PET-OMAD-S (machine-learned potential) gives 2H-silicon carbide (-1% uniaxial strain along [0001]) a volume of 10.3 Å³ per atom. Experiment gives unstrained SiC (P63mc) a volume of 10.34 Å³/atom (diffraction).

SevenNet-0 (machine-learned potential) predicts that B2 NiMn has a volume of 12.4 Å³ per atom. In experiments on it, the volume is 13.23 Å³/atom (diffraction).

PET-MAD-S 1.6 (machine-learned potential) gives HfMoO5 in C2 (at 8 GPa) a volume of 11.5 Å³ per atom.

PET-MAD-S 1.6 (machine-learned potential) gives Bi4Si3O12 in I-43d a volume of 14.4 Å³ per atom. In the lab, it shows a volume of 14.38 Å³/atom (diffraction).

PBE+D3(BJ) gives BeHgZn2Te4 in C2 (+0.8% biaxial strain in the (001) plane) a volume of 29.1 Å³ per atom.

rev-vdW-DF2 gives ScB7N8 in Amm2 a volume of 9.1 Å³ per atom.

PET-OMat-S+D3(BJ) (machine-learned potential) predicts that GeF4 (germanium tetrafluoride) in No. 139 has a volume of 12.8 Å³ per atom. When GeF4 (I-43m) is measured, the volume is 16.50 Å³/atom (diffraction).

PET-OMat-S (machine-learned potential) predicts that ordered W0.5Mo0.5 in No. 65 (-1% biaxial strain in the (010) plane) has a volume of 15.8 Å³ per atom.

PBE predicts that Hf4Ni3Sb2As6 in No. 115 has a volume of 18.0 Å³ per atom.

PBE predicts that ScAlO3 in Cm has a volume of 11.4 Å³ per atom. As measured, ScAlO3 (Pnma) has a volume of 9.30 Å³/atom (293 K, diffraction).

PBE gives cubic barium titanate a volume of 13.0 Å³ per atom. Measurements on BaTiO3 (Pm-3m) find a volume of 13.61 Å³/atom (diffraction).

MACE-MPA-0 (machine-learned potential) gives BiAlO3 in R3m a volume of 11.7 Å³ per atom.